Calculated properties

Formula, Space group, System, Method, Remark, Result, lab value
orthorhombic BS, Fmm2, -, rev-vdW-DF2, -, harmonic average of the effective mass of holes over crystal directions 0.655 m0; median energy of optical transitions 6.903 eV, "BS (R-3m): hole mass = 0.93 m_e (in the basal plane, 295 K, micro-ARPES)"
triclinic C₂H₅PO₂, P1, at 4 GPa, DFT (LDA), -, calculated band gap 3.8 eV, -
tetragonal Ag₂ZnSiO₄, I4̄, -, DFT-PBEsol, -, median energy of optical transitions 6.855 eV, -
orthorhombic YAu, Cmcm, -, HSE12s, -, K_0 82 GPa, -
monoclinic PbTiP₂O₈, C2/m, -, MACE-MPA-0 (machine-learned potential), -, G_Hill 40.05 GPa; Hill-averaged Young's modulus 99.67 GPa; ν_VRH 0.244; v_L (polycrystal) 5.153 km s⁻¹; v_t (polycrystal) 2.998 km s⁻¹; Debye temperature derived from elastic moduli 412.6 K, -
monoclinic Sn₄Ga₂S, C2/m, -, PET-OMat-S (machine-learned potential), -, E_f 0.0 eV atom⁻¹, -
trigonal Ca₆Pt₂Au, P3̄1m, -, PET-OMat-S (machine-learned potential), -, K_0 25 GPa, -
L10 CoPt, P4/mmm, ferromagnetic alignment, SOGGA, -, V/N 13 A^3/atom, CoPt (P4/mmm): volume = 13.34 Å³/atom (diffraction)
Cu2ZnSiTe4, Aem2, -, PBE0, -, calculated band gap 1.8 eV, "Cu2ZnSiTe4 (tetragonal, I-42m): band gap = 1.47 eV"
cubic RhFe₇, Fm3̄m, -, DFT-PBEsol, "doubtful: the run may have ended in a false, metastable or unconverged electronic or spin state", E_f 0.1 eV atom⁻¹, -
monoclinic BaSrLaTaO₆, Cm, uniaxial strain ∥ [001]: +1.5%, DFT-PBEsol, -, total energy per atom referenced to zero strain 1.744 meV atom⁻¹; uniaxial tensile stress (negative in compression) 2.543 GPa, -
hexagonal Mo₃GaC₂, P6₃/mmc, lattice parameters set to Nb₃GaC₂ values, DFT (r2SCAN), -, density of states within about 0.4 eV of the Fermi energy 0.696 states/eV per atom, -
IrNiCu2, C2/m, -2% biaxial strain in the (100) plane, DFT (r2SCAN), -, "density of states within about 0.2 eV of the Fermi energy 0.804 states/eV per atom; mean magnitude of the group velocity on the Fermi surface 3.357 10⁵ m/s; average in-plane normal stress (+ tensile, − compressive) -10.65 GPa", -
rocksalt RbF, -, -, DFT (LDA), -, V/N 20 A^3/atom, volume = 22.43 Å³/atom (diffraction)
A-type Lu₂O₃, P3̄m1, -, DFT-PBEsol, -, conduction-band effective mass 0.39 m0, -
trigonal Cd₄Sn₂S₃Te₃, P3m1, lattice parameters set to Pb₄Sn₂S₃Te₃ values, hybrid DFT (HSE06), "doubtful: a control may not isolate what it is meant to, or may not be quite as described", calculated smallest direct gap 0.405 eV, -